Simulation summary

sodium bismuth fluoride (space group P4/mmm); PBE; εs 46.5
scandium monosulfide (space group P63/mmc); linear response in PBEsol; λep 0.37 [observed: ScS (rocksalt, Fm-3m): electron–phonon coupling constant = 0.61 (ceramic, by McMillan's formula, specific heat with McMillan formula)]
ClO4SSb (space group P21/m), element: Sb; r²SCAN, calibrated; ¹²¹Sb Mössbauer isomer shift -7.81 mm/s
AlEuGdO4 (space group I4mm); r²SCAN; volume per atom 11.9 Å3/atom
AsAuK2 (space group Cmcm); HSE06; computed VBM–CBM gap 1.53 eV
Cl6NaScTl2 (space group Fm-3m); r²SCAN; hole density-of-states effective mass 9.376 m₀; energy separation to the next band at the valence band maximum 0.22 eV; ⟨m*⟩(heavier carrier)/⟨m*⟩(lighter carrier) 1.85; max(⟨me*⟩, ⟨mh*⟩) 3.82 m₀
ClLiPbS (space group P4/mmm); r²SCAN; optical dielectric constant 8.08; wavenumber of the softest optical phonon -137 cm-1; top of the phonon spectrum at Γ with the LO–TO correction applied 278 cm-1
BiS2SbSe (space group R3m); DD-r²SCANH with spin-orbit coupling; difference between the lowest direct and fundamental band gaps (E_dir − Eg) in DD-r2SCANH 0.00 eV
Ca2AlSiH2 (space group R3m); r²SCAN+rVV10; computed VBM–CBM gap 0.00 eV
Hf3Ni3Sb4 (space group I-43d); r²SCAN; ΔEf -0.60 eV per atom
palladium phosphide sulfide (space group P21/c); r²SCAN; volume per atom 17.7 Å3/atom
Sr3InRhO6 (space group R-3c); r²SCAN+rVV10; total magnetic moment per atom 0.00 μB per atom
CdCl4Hg2 (space group C2/m); HSE06+D3; computed VBM–CBM gap 3.93 eV
Ge8Rh3Ru3 (space group C2); LDA; volume per atom 15.2 Å3/atom
Hg3IO (space group C2/m); r²SCAN+rVV10; volume per atom 28.3 Å3/atom
CsHg(CO3)F (space group P-6); HSE06; computed VBM–CBM gap 3.54 eV